YCu4Al8 in I4/mmm, -3% uniaxial strain along [110] | DFT-PBE | lattice constant a 8.729 Å | c 5.194 Å | density 4.693 g/cc | mean NN distance 2.614 Å | shortest Al–neighbor distance in the first coordination shell 2.539 Å | longest Al–neighbour distance in the first coordination sphere 3.218 Å; vs observed: unstrained YCu4Al8 (CeMn4Al8 type, I4/mmm): a = 8.72, c = 5.16 Å
In5P3As2 in R3m, +1% uniaxial strain along [0001] | DFT-PBEsol | lattice constant a 4.207 Å | c 52.17 Å | density 5.088 g/cc | mean NN distance 2.576 Å | shortest P–neighbor distance in the first coordination shell 2.558 Å | longest P–neighbour distance in the first coordination sphere 2.570 Å
rhombohedral BiFeO3 in R3c | DFT-r2SCAN (remark: not the ground state) | lattice constant a 5.598 Å | c 13.98 Å | density 8.215 g/cc | mean NN distance 2.011 Å; vs observed: a = 5.574, c = 13.858 Å (rhombohedral perovskite, powder, calcined at 860 C, multiphase sample, XRD Rietveld), density 8.37 g/cm³
orthorhombic ordered SrHf$_{0.5}$Ti$_{0.5}$O$_3$ in Pmm2 | DFT-PBEsol | lattice constant a 4.011 Å | lattice constant b 7.933 Å | c 4.058 Å | density 6.400 g/cc | mean NN distance 2.087 Å
rhombohedral ordered Si$_{0.5}$Ge$_{0.5}$ in R3m, +1.6% biaxial strain in the (0001) plane | DFT-PBEsol | lattice constant a 7.981 Å | c 9.567 Å | density 3.803 g/cc | mean NN distance 2.403 Å | shortest Ge–neighbor distance in the first coordination shell 2.409 Å | longest Ge–neighbour distance in the first coordination sphere 2.468 Å
hexagonal YAlO$_3$ | DFT-r2SCAN | lattice constant a 3.451 Å | c 11.39 Å | density 4.634 g/cc | mean NN distance 1.930 Å | shortest Y–neighbor distance in the first coordination shell 2.250 Å | longest Y–neighbour distance in the first coordination sphere 2.250 Å; vs observed: a = 3.678, c = 10.52 Å (hexagonal); YAlO3 (orthorhombic, Pnma): density 5.35 g/cm³ (single crystal, undoped)
Mg2TiGeO6 in R3 | DFT-PBE | lattice constant a 5.063 Å | c 13.92 Å | density 4.274 g/cc | mean NN distance 1.918 Å
Pd4Au3Ag2In3 in P-3m1, at 9 GPa | DFT-r2SCAN | lattice constant a 4.514 Å | c 11.11 Å | density 13.36 g/cc | mean NN distance 2.728 Å | shortest Au–neighbor distance in the first coordination shell 2.730 Å | longest Au–neighbour distance in the first coordination sphere 3.205 Å
hexagonal ErNiAs in P6$_3$/mmc | DFT-PBE | lattice constant a 4.045 Å | c 15.12 Å
Zr2WTiSi4 in Pm, -2.4% uniaxial strain along [100] | DFT-r2SCAN | lattice constant a 4.995 Å | lattice constant b 3.767 Å | c 6.705 Å | density 6.935 g/cc | mean NN distance 2.511 Å | shortest Si–neighbor distance in the first coordination shell 2.392 Å
Na3V5O14 in P31m | PBE+U | lattice constant a 8.767 Å | c 4.998 Å
rhombohedral ordered HgSe$_{0.5}$Te$_{0.5}$ in R3m, -1% uniaxial strain along [0001] | DFT-PBE | lattice constant a 4.584 Å | c 22.13 Å | density 7.519 g/cc | mean NN distance 2.749 Å | shortest Se–neighbor distance in the first coordination shell 2.699 Å | longest Se–neighbour distance in the first coordination sphere 2.766 Å
monoclinic CdSnGe$_2$O$_7$ in C2 | DFT-r2SCAN | lattice constant a 6.912 Å | lattice constant b 8.670 Å | c 4.866 Å | density 5.689 g/cc | mean NN distance 1.817 Å | conventional-cell β 102.1 deg
Zn2SSe in P3m1 | DFT-PBE | lattice constant a 3.942 Å | c 6.475 Å | density 4.607 g/cc | mean NN distance 2.389 Å | shortest Zn–neighbor distance in the first coordination shell 2.358 Å | longest Zn–neighbour distance in the first coordination sphere 2.484 Å
tetragonal BaPt$_2$S$_3$ in P4$_1$2$_1$2 | DFT-PBE | lattice constant a 6.877 Å | c 12.43 Å | density 7.051 g/cc | mean NN distance 2.476 Å; vs observed: a = 6.765, c = 12.349 Å (diffraction)
fluorite-type CoSi$_2$ in Fm$\bar{3}$m | DFT-PBEsol | lattice constant a 5.311 Å | density 5.103 g/cc | mean NN distance 2.300 Å | shortest Si–neighbor distance in the first coordination shell 2.300 Å | longest Si–neighbour distance in the first coordination sphere 2.300 Å; vs observed: a = 5.36 Å (fluorite, 298 K), density 4.9 g/cm³ (300 K)